Simulation summary

We ran DFT (PBEsol) on Ba2IrZnO6 (space group Fm-3m) (remark: not the ground state) and found that its volume is 13.0 Å³ per atom. We ran PET-OMat-S (machine-learned potential) on Sr3BSbO3 (space group P63/mmc) and found that its volume is 21.7 Å³ per atom. We ran rigid-ion Morse (force field) on SiGeO4 (space group P1) (remark: doubtful) and found that its volume is 13.4 Å³ per atom. When RuB (space group Immm) is calculated with revTPSS, the volume is 10.1 Å³ per atom. When wurtzite AlAs (space group P6_3mc) (at 4 GPa) is calculated with PET-OMat-S+D3(BJ) (machine-learned potential), the volume is 21.7 Å³ per atom. Experiment gives AlAs (F-43m) at ambient pressure a volume of 22.67 Å³/atom (diffraction). When Zr4ZnSiC2 (space group P-6m2) is calculated with r2SCAN meta-GGA, the volume is 16.6 Å³ per atom. We ran DFT-LDA on the aluminum indium arsenide Al3InAs4 (space group P-43m) (at 6 GPa) and found that its volume is 21.9 Å³ per atom. When the thallium tantalum sulfide Tl3TaS4 (space group I-43m) is calculated with SOGGA11, the volume is 41.3 Å³ per atom. In the lab, Tl3TaS4 (I-43m) shows a volume of 28.20 Å³/atom (diffraction). We ran r2SCAN meta-GGA on δ′-NbN (space group P6_3/mmc) (-0.5% biaxial strain in the (11-20) plane) and found that its volume is 10.6 Å³ per atom. In the lab, unstrained NbN (P63/mmc) shows a volume of 10.55 Å³/atom (diffraction). When the cesium rubidium potassium arsenide CsRb3K2As2 (space group P3m1) is calculated with BEEF-vdW, the volume is 45.3 Å³ per atom. When Ga5Al2P3Sb4 (space group R3m) (-1.5% biaxial strain in the (0001) plane) is calculated with DFT (PBEsol), the volume is 24.3 Å³ per atom. We ran DFT-LDA on LuCu4Ga (space group Cmmm) and found that its volume is 13.9 Å³ per atom. We ran DFT (PBEsol) on the Ta-Ni compound TaNi5 (space group F-43m) (+1.2% uniaxial strain along [111]) and found that its volume is 11.5 Å³ per atom. We ran DFT-LDA on LiGaSeS (space group I212121) and found that its volume is 20.7 Å³ per atom. We ran DFT (PBEsol) on D019 Ni3In and found that its volume is 12.5 Å³ per atom. We ran r²SCAN+D3(BJ)-ATM on YSc2AlN4 (space group R-3m) (+1.6% biaxial strain in the (10-10) plane) and found that its volume is 11.6 Å³ per atom.